- AgPdY2 [No. 225]: WC DOS within ~0.2 eV of E_F 0.726 states/eV per atom, mean magnitude of the group velocity on the Fermi surface 5.131 10⁵ m/s, G_VRH 30.92 GPa, modulus of elasticity (Hill average) 83.22 GPa, elastic stiffness constant C11 126.3 GPa, elastic stiffness constant C12 71.73 GPa
- CdKCO3F [No. 187], P = 3 GPa: HSE06@PBE computed E_gap 3.97 eV; vs experiment: CdKCO3F (P-6m2) at ambient pressure: optical gap 5.11 eV (powder, diffuse reflectance)
- C2N4O4S3 [No. 15]: HSE06+D3(BJ) computed min. direct gap 2.815 eV, direction-averaged hole mass m_h (harmonic mean) 3.300 mₑ
- Zn2Hg2S3Te [No. 160]: r²SCAN unit-cell parameter a 4.083 Å, lattice constant c 41.11 Å, mass density 6.342 g cm⁻³, average nearest-neighbour interatomic distance 2.446 Å, shortest Zn nearest-neighbour distance 2.315 Å, distance from Zn to its farthest first-shell neighbor 2.448 Å
- AlWTiC [No. 187], -0.5% [1-100] uniaxial strain: r²SCAN DOS within ~0.2 eV of E_F 0.552 states/eV per atom, strain energy 0.306 meV/atom, σ (uniaxial, tension positive) -1.464 GPa
- Nb2C [P-3m1], +2.4% shear strain between [1-100] and [11-20]: BLYP DOS within ~0.2 eV of E_F 0.501 states/eV per atom, mean magnitude of the group velocity on the Fermi surface 2.819 10⁵ m/s
- Ta2SnO6 [C2/c], at 5 GPa: HSE06 distance from Ta to its farthest first-shell neighbor 2.123 Å, volume strain ε_V -3.861 %
- BaSb [No. 187]: WC computed E_gap 0.00 eV
- LiAg2SbTe4 [No. 121]: PBEsol elastic stiffness constant C44 10.69 GPa, Hill-averaged Poisson ratio 0.383, polycrystalline longitudinal sound velocity 2.800 km s⁻¹, polycrystalline transverse sound velocity 1.219 km s⁻¹, θ_D from the mean sound velocity 128.9 K
- V2Sr3O8 [No. 5]: PET-OMAD-S+D3(BJ) (machine-learned potential) (remark: without LO-TO splitting) highest phonon wavenumber at q = 0 (without LO–TO splitting) 888 cm^-1
- IrSnTe4 [P2/m]: HSE06+D3(BJ) (remark: without LO-TO splitting) highest phonon wavenumber at q = 0 (without LO–TO splitting) 199 cm^-1
- ZrS3 [No. 63], +1.5% [001] uniaxial strain: r2SCAN+D3(BJ) direction-averaged hole mass m_h (harmonic mean) 1.867 mₑ, strain energy 2.051 meV/atom, σ (uniaxial, tension positive) 2.110 GPa; vs experiment: unstrained ZrS3 (P21/m): hole mass 0.49 m_e (along a, nano-ARPES)
- BaSi2 [P4332], -1.2% biaxial strain in the (001) plane: PET-OMat-S (machine-learned potential) mean atomic volume 25.6 A^3/atom; vs experiment: unstrained BaSi2 (P-3m1): volume 25.20 Å³/atom (diffraction)
- CdBr3 [No. 5]: PET-OMat-S (machine-learned potential) (remark: doubtful: it relaxed to a cell whose proportions differ from the given one's by over 8%) formation energy from the elements -0.81 eV per atom
- C10H6Ga2F4N4 [No. 12], -1.5% [001] uniaxial strain: rVV10 mean atomic volume 11.8 A^3/atom
- Ca8Te3SeH8 [No. 12]: r²SCAN (remark: doubtful) direction-averaged hole mass m_h (harmonic mean) 0.551 mₑ